First-principles data

| Formula | Symmetry | System | Theory | Calculated energy gap [eV] | experiment |
|---|---|---|---|---|---|
| Rh3PtGa2 | P2/m, No. 10 | biaxial ε∥ = +2%, (001) plane | HSE06 hybrid DFT | 0.00 | - |
| MnNi3Ga2 | P-3m1, No. 164 | +1.5% biaxial strain in (0001), no Poisson relaxation | r2SCAN+rVV10 | 0.00 | - |
| ordered Ge0.75Si0.25O2 | Pmmm, No. 47 | - | HSE06 hybrid DFT | 4.42 | - |
| ScHf3N2S2 | P3m1, No. 156 | - | r2SCAN+SOC | 0.00 | - |
| In3BP4 | Amm2, No. 38 | - | HSE06 hybrid DFT | 0.73 | - |
| ordered CaGe2As0.5P1.5 | Pm, No. 6 | strained +6.75% in shear between [010] and [001] | HSE06 hybrid DFT | 0.00 | - |
| beta-Cu2HgI4 | I-42m | +3% uniaxial strain along [001] | RS-DDH | 2.01 | Cu2HgI4 (I-42m): band gap 1.96 eV (film, optical measurement) |
| W2STe3 | Cm | - | r2SCAN meta-GGA | 0.46 | - |